DFT-r2SCAN predicts that Pt₃Sc₂Zr in Immm has a ρ of 11.29 g/cm^3, a nearest-neighbor distance averaged over all atoms of 2.737 Å, an a-axis lattice constant of 3.463 Å, a b-axis lattice constant of 4.308 Å, a length of lattice vector c of 15.11 Å and a mean distance between the zirconium site and the 8 closest atoms of 2.755 Å.
DFT-PBEsol gives LaS₂Tl in R3m a static k value of 22.8.
DFT-PBEsol gives ordered Ga₀.₄Al₀.₆P₀.₈As₀.₂ in Imm2 (external pressure of 4 GPa) a lowest ω_opt(Γ) (< 0 if imaginary) of 71.78 cm^-1.
r2SCAN+D3(BJ)-ATM predicts that GeO₈Sb₂Sr in C2/m has a direction-averaged optical dielectric constant of 3.514 and a long-wavelength index of refraction (isotropic average) of 1.875.
MACE-MPA-0 (machine-learned potential) predicts that Ti₂W in I4/mmm has a V/N of 16.8 Å3/atom.
LDA (VWN) predicts that Ti3AlN in Pm-3m has a D(E) averaged from about 0.4 eV below to about 0.4 eV above E_F of 1.026 states/eV per atom.
DFT-PBEsol gives GeLu₂MgO₆ in R3̄ a V/N of 10.9 Å3/atom.
In the lab, CuAlSe2 (I-42d) shows a volume of 21.54 Å³/atom (diffraction). DFT-PBEsol gives chalcopyrite copper aluminium diselenide a V/N of 21.3 Å3/atom.
DFT-PBEsol predicts that Sr2CoCu in R3m has an enthalpy of formation of 0.15 eV per atom.
As measured, GeO2 (rutile, P42/mnm) has a band gap of 4.68 eV. r2SCAN+rVV10 predicts that germanium oxide (GeO₂) in Pna2₁ has a calculated E_g^dir of 4.463 eV.
PET-OMat-S (machine-learned potential) gives AsRbZn in P6̄m2 an isotropic shear modulus μ (Hill approximation) of 18.59 GPa, a Hill Young's modulus E_H of 45.73 GPa, a second-order elastic constant C11 of 83.88 GPa, a second-order elastic constant C12 of 23.39 GPa, a second-order elastic constant C13 of 6.59 GPa and a second-order elastic constant C33 of 37.97 GPa.
DFT-HSE06 gives Hf₆NiPt in Pm3̄ (remark: without LO-TO splitting) a highest phonon wavenumber at q = 0 (without LO–TO splitting) of 202 cm^-1.
vdW-DF gives PdTiZn₂ in F4̄3m a lowest ω_opt(Γ) (< 0 if imaginary) of 136.9 cm^-1.
HSE06+D3(BJ) gives ordered Zr₂PSe₁.₅S₀.₅ in Pm (uniaxial strain ∥ [100]: -2.25%, transverse dimensions constant) a calculated band gap of 0.00 eV.
DFT-r2SCAN predicts that ordered Sc₀.₁₂₅Al₀.₈₇₅N in P3m1 has a lowest ω_opt(Γ) (< 0 if imaginary) of 68.50 cm^-1, a directionally averaged lattice thermal conductivity κ_L at 300 K of 112.2 W/(m·K), a lattice thermal conductivity κ_⊥ (normal to c) at 300 K of 148.2 W/(m·K), a c-axis lattice thermal conductivity at 300 K of 40.32 W/(m·K) and an average lattice thermal conductivity of the isotopically pure crystal at 300 K of 112.4 W/(m·K).
SG4 predicts that ordered BaAl₂Si₁.₅Sn₀.₅ in P4̄m2 has an enthalpy of formation of -0.28 eV per atom.
DFT-HSE06 predicts that Mo₅Zr in Cmmm (remark: doubtful: it includes the strain energy of another functional's geometry) has an enthalpy of formation of 0.00 eV per atom.
DD-r2SCANH gives BaO₈P₂Si in C2/m a calculated E_g^dir of 9.656 eV.
DFT-r2SCAN predicts that TiZrV2Si2 in I4mm has a ρ of 5.335 g/cm^3, a nearest-neighbor distance averaged over all atoms of 2.589 Å, an a-axis lattice constant of 3.621 Å, a length of lattice vector c of 14.11 Å and a mean distance between the vanadium site and the 8 closest atoms of 2.562 Å.
DFT-r2SCAN predicts that ordered Hf₀.₂₅Zr₀.₅Ti₀.₂₅O₂ in Pm has a lowest ω_opt(Γ) (< 0 if imaginary) of 15.39 cm^-1, a direction-averaged optical dielectric constant of 3.185 and a long-wavelength index of refraction (isotropic average) of 1.785.
DFT (LDA) gives CSi₇ in Amm2 (in the Ge₇C lattice) a D(E) averaged from about 0.2 eV below to about 0.2 eV above E_F of 0.072 states/eV per atom.
PBEsol+DMFT gives S₃Se₃Sn₂V in R3 a calculated band gap of 0.00 eV.
WC gives Cs3LaSc2S6 in Cm an enthalpy of formation of -1.95 eV per atom.
DFT-r2SCAN gives MgPb₃S₂Se₂ in R3m a hole effective mass m_h* harmonically averaged over directions of 0.197 m_e.
DFT-r2SCAN gives BiNaTe₂Zr₂ in R3̄m (external pressure of 4.5 GPa) an a-axis lattice constant of 4.115 Å, a length of lattice vector c of 31.92 Å, a ρ of 7.127 g/cm^3, a nearest-neighbor distance averaged over all atoms of 2.937 Å, a shortest Na–X distance (X in the first shell) of 3.067 Å and a longest Na bond length in the first coordination shell of 3.067 Å.
LAK gives BaPt in R3̄m a calculated band gap of 0.00 eV.
DFT-PBEsol predicts that InMgPt₂ in Fm3̄m (remark: without LO-TO splitting) has a highest phonon wavenumber at q = 0 (without LO–TO splitting) of 264 cm^-1.
MACE-MPA-0 (machine-learned potential) gives Pb2GaNbO6 in P4/mmm a lowest ω_opt(Γ) (< 0 if imaginary) of -131.0 cm^-1.
DFT-r2SCAN gives HfZrZnAg in P4mm a calculated band gap of 0.00 eV.
DFT-HSE06 predicts that MgHgBeS3 in Imm2 (-4.5% biaxial strain in the (001) plane, other dimensions held) (remark: without LO-TO splitting) has a highest phonon wavenumber at q = 0 (without LO–TO splitting) of 596 cm^-1.
DFT-HSE06 predicts that BeS₅Zn₄ in I4̄m2 has a calculated band gap of 3.67 eV.
HSE12s gives AgHg₂InS₄ in I4̄2m a calculated band gap of 1.01 eV.